First-principles data

With revPBE, we obtain for the Al2GaAsSb2 (11-20) surface (space group P3m1, trigonal) (4.3 Å film) a computed band gap of 1.58 eV.

With PBEsol, we obtain for Hf2Zr4CN5 (space group C2/m) a computed band gap of 0.00 eV.

Calculations on W2MoO9 (space group P-3m1, trigonal) with PBE yield a computed band gap of 0.38 eV.

Calculations on TaSe4 (space group P4/mcc, tetragonal) with PBE yield a computed band gap of 0.00 eV.

With HSE06, we obtain for GeBiSbSe4 (space group R3m, rhombohedral) (remark: doubtful: the step to a band edge, which was taken from another method's bands, may not hold here) a computed band gap of 0.30 eV.

With r²SCAN+rVV10, we obtain for the Ga2Sc2Mg (100) surface (space group P4/mbm, tetragonal) (7.2 Å film) a computed band gap of 0.00 eV.

Calculations on a (11-20)-oriented slab of WHfC (about 8 Å thick, with Zr for the outermost Hf) with PBEsol yield a computed band gap of 0.00 eV.

As measured, WMoS2Se2 (alloy, P63/mmc) has an optical gap of 1.74 eV (nanostructure, UV-Vis absorbance). Calculations on a sheet of WMoS2Se2 (space group Cm) (3 layers) with HSE06@PBE yield a computed band gap of 0.82 eV.

With PBEsol, we obtain for Zn3Hg2S4Se (space group R3m, rhombohedral) a computed band gap of 0.29 eV.

In experiments on bulk InSe (P63/mmc), the band gap is 1.28 eV. Calculations on a 2D slab of β-indium(II) selenide (2 layers) with HSE06@PBE yield a computed band gap of 1.66 eV.

With r2SCAN, we obtain for the (110) surface of VCo2Al (space group Fm-3m) (8.0 Å film) (remark: doubtful) a computed band gap of 0.00 eV.

When bulk GeO2 (rutile, P42/mnm) is measured, the band gap is 4.68 eV. Calculations on the (001) surface of rutile GeO2 (space group P42/mnm) (5.8 Å film) with revTPSS yield a computed band gap of 2.48 eV.

With PBE+D3, we obtain for SiGe2N4 (space group P2_1/m, monoclinic) a computed band gap of 3.02 eV.

In experiments on Zn2MgO3 (alloy, P63mc), the band gap is 3.99 eV (film, optical transmission). With PBEsol, we obtain for the Zn2MgO3 (001) surface (space group Immm, orthorhombic) (4.5 Å film) a computed band gap of 0.00 eV.

Calculations on the (11-20) surface of BaAgAs (space group P63/mmc) (9.1 Å film) with HSE06 yield a computed band gap of 0.97 eV.

Calculations on the fcc nickel monohydride (110) surface (21.1 Å film) with PW91 yield a computed band gap of 0.00 eV.